Simulation summary

Crystal  Space group  Case  Method  Remark  Average volume per atom [Å^3/atom]  measured
Cd2Hg3ZnTe6  Cm, #8  P = 4 GPa  PET-OMat-S (machine-learned potential)  -  32  -
BaWN3  C2/m, #12  -  GGA-PBEsol  -  17  -
C10H18Br2N4Te2Sn  P-1, #2  -  rVV10  -  12  -
Pb3Sn2CdS6  C2/m, #12  -  r²SCAN  -  25  -
L10 MnGa  -  under uniaxial strain of +2% in the [110] direction  PET-OMat-S (machine-learned potential)  not the ground state; doubtful: it relaxed to a cell whose proportions differ from the given one's by over 8%  14  -
Mo2W2PdPt7  Pmm2  -0.75% biaxial strain in the (001) plane  EAM (force field)  -  16  -
WRu2Pt  Amm2, #38  -  revTPSS  -  14  -
InAlO3  Pm-3m, #221  -  LAK  -  10  -
Li4Sr4Bi3Sb  I4mm, #107  under uniaxial strain of -0.75% in the [100] direction  PET-OMAD-S (machine-learned potential)  -  28  -
TaZn7  Fm-3m, #225  under uniaxial strain of +1.5% in the [111] direction  PET-OMAD-S (machine-learned potential)  -  15  -
1T-NbS2  P-3m1, #164  P = 0.5 GPa  GFN1-xTB (tight binding)  -  15  -
Pb3HgTe4  P4/mmm, #123  -  DFT-LDA  -  31  -
Fe5B2  C2/c, #15  -  GGA-PBEsol  -  9  -
Ir2Rh3Ag  P3m1, #156  under uniaxial strain of +1.5% in the [0001] direction  r²SCAN  -  15  -
Co5Al  P-62m, #189  P = 8 GPa  PET-OMat-S (machine-learned potential)  -  11  -
Nb4V2Mo3  P-3m1, #164  (0001) in-plane biaxial strain of -2%  SevenNet-l3i5 (machine-learned potential)  -  16  -
W3ReS7Te  P3m1, #156  -  rev-vdW-DF2  -  19  -
NiAs-type BaO  P63/mmc, #194  -  CHGNet 0.3.0+D3(BJ) (machine-learned potential)  -  21  -
BiAs2InSe2Te4  Pm  +1.5% biaxial strain in the (001) plane  r2SCAN+rVV10  -  30  -
Sc7Ni2Te2  Imm2  -  HSE  -  22  -
Cr3Si-type Nb3Al  -  -  SG4  -  17  -
LaLuAl2O6  P4/mmm, #123  -  OFR2  -  10  -
CaMgCu4O6  Pmm2  -  PET-OMat-S (machine-learned potential)  -  11  -
Zn2GePbP4  I-4, #82  -  GGA-PBEsol  -  22  -
chalcopyrite AgAlS2  I-42d, #122  -  AM05  -  21  volume = 20.80 Å³/atom (diffraction)
zinc-blende CdS  F-43m  +3% uniaxial strain along [110]  r²SCAN  -  26  unstrained CdS (F-43m): volume = 24.81 Å³/atom (diffraction)
AgCu4Mg3Zn  Fmm2, #42  -  PET-MAD-S 1.6 (machine-learned potential)  -  15  -
CaAg2Ge2  I4/mmm, #139  -  TM  -  20  volume = 20.49 Å³/atom (diffraction)
NF  P-1, #2  -  rev-vdW-DF2  doubtful  16  -
BeCu2GeS4  I-4, #82  (001) in-plane biaxial strain of -1.5%  HSE  -  17  -
ScInCS  P2/m, #10  under uniaxial strain of +1.5% in the [001] direction  PET-MAD-S 1.6 (machine-learned potential)  -  16  -
Ca2CdPBi  Cmc21, #36  under uniaxial strain of -1.5% in the [100] direction  r²SCAN  -  27  -